L12 Rh$_{3}$Ta (Pm$\bar{3}$m, cubic) | LAK | V/N: 15 Å3/atom; vs observed: volume 14.38 Å³/atom (diffraction)
NbO$_{4}$Ti (I$\bar{4}$m2, tetragonal), -1.6% uniaxial strain along [110] | MACE-MPA-0 (machine-learned potential) | V/N: 12 Å3/atom
tetragonal BaFe2As2 (I4/mmm) | MACE-MPA-0 (machine-learned potential) | V/N: 20 Å3/atom; vs observed: volume 20.43 Å³/atom (293 K, diffraction)
δ-cesium lead triiodide | PET-MAD-S 1.6 (machine-learned potential) | V/N: 46 Å3/atom; vs observed: volume 44.51 Å³/atom (295 K, diffraction)
Sn4C3Ge (P3m1) | DFT (LDA) | V/N: 18 Å3/atom
AlB$_{5}$N$_{6}$ (Amm2, orthorhombic), at 4 GPa | rev-vdW-DF2 | V/N: 9 Å3/atom
wurtzite silver(I) bromide (P6$_{3}$mc, hexagonal) | DFT-r2SCAN | V/N: 30 Å3/atom; vs observed: AgBr (Fm-3m): volume 24.04 Å³/atom (diffraction)
S$_{5}$Se$_{2}$Sn$_{4}$Te (Cm, monoclinic), +0.75% biaxial strain in the (001) plane | DFT-PBEsol | V/N: 25 Å3/atom
copper(II) sulfate (F$\bar{4}$3m, cubic) | DFT-PBE | V/N: 21 Å3/atom; vs observed: CuSO4 (Pnma): volume 11.27 Å³/atom (100 K, diffraction)
SiTe$_{3}$Zn (R3c, rhombohedral) | MACE-MPA-0 (machine-learned potential) | V/N: 27 Å3/atom
KRbCr2O3 (R-3m) | CHGNet 0.3.0 (machine-learned potential) | V/N: 30 Å3/atom
N$_{4}$W$_{3}$Zr (P3m1, trigonal) | DFT-PBE | V/N: 13 Å3/atom
ruthenium disulphide (Pnnm, orthorhombic) | revPBE | V/N: 16 Å3/atom; vs observed: RuS2 (Pa-3): volume 14.72 Å³/atom (diffraction)
C$_{4}$Si$_{2}$Ta$_{3}$Ti$_{3}$ (P3m1, trigonal), -0.8% biaxial strain in the (0001) plane | DFT-PBE | V/N: 12 Å3/atom
cubic diamond (carbon) | DFT (LDA) | V/N: 6 Å3/atom; vs observed: volume 5.67 Å³/atom (293 K, diffraction)
FeRu (R$\bar{3}$m, rhombohedral) | DFT (LDA) (remark: not the ground state; doubtful) | V/N: 12 Å3/atom
rubidium bromide (Pm$\bar{3}$m, cubic) | DFT-PBEsol | V/N: 34 Å3/atom; vs observed: RbBr (Fm-3m): volume 40.65 Å³/atom (diffraction)
Cu$_{2}$NiSn (F$\bar{4}$3m, cubic) | DFT-PBEsol | V/N: 13 Å3/atom; vs observed: Cu2NiSn (Fm-3m): volume 13.26 Å³/atom (diffraction)
NbSn$_{2}$Te$_{8}$W (P3m1, trigonal), at 6 GPa | rev-vdW-DF2 | V/N: 25 Å3/atom
Al$_{3}$As$_{2}$GaP$_{2}$ (P3m1, trigonal) | GFN1-xTB (tight binding) | V/N: 22 Å3/atom
GeMgO$_{4}$Zn$_{2}$ (P3m1, trigonal) | DFT-PBE | V/N: 13 Å3/atom
AsGa$_{3}$P$_{2}$ (P3m1, trigonal) | GFN1-xTB (tight binding) | V/N: 23 Å3/atom
LaNbC2 (P4/mmm) | DFT-PBE | V/N: 15 Å3/atom
CCdSeZr (P3m1, trigonal) | DFT-PBE | V/N: 23 Å3/atom
CoPdSi$_{2}$ (Pmc2$_{1}$, orthorhombic) | DFT (LDA) | V/N: 13 Å3/atom
MoN (P63/mmc), +0.8% uniaxial strain along [0001] | DFT-PBEsol | V/N: 10 Å3/atom; vs observed: unstrained MoN (P63mc): volume 10.01 Å³/atom (diffraction)
CoNi2Si6 (P-3m1), +1% biaxial strain in the (0001) plane | PET-OMat-S (machine-learned potential) | V/N: 13 Å3/atom
Rb2PdF6 (Fm-3m) | DFT (LDA) | V/N: 15 Å3/atom; vs observed: volume 17.48 Å³/atom (diffraction)
ScGa2AlO6 (R3) | SevenNet-l3i5 (machine-learned potential) | V/N: 10 Å3/atom
CeRu2Si2 (I4/mmm), -0.5% biaxial strain in the (001) plane | DFT-PBEsol | V/N: 16 Å3/atom; vs observed: unstrained CeRu2Si2 (I4/mmm): volume 17.15 Å³/atom (diffraction)
BaFeO$_{7}$V$_{2}$ (Pmn2$_{1}$, orthorhombic) | PBE+U | V/N: 15 Å3/atom
titanium orthosilicate (Cmmm, orthorhombic) | DFT-PBE | V/N: 9 Å3/atom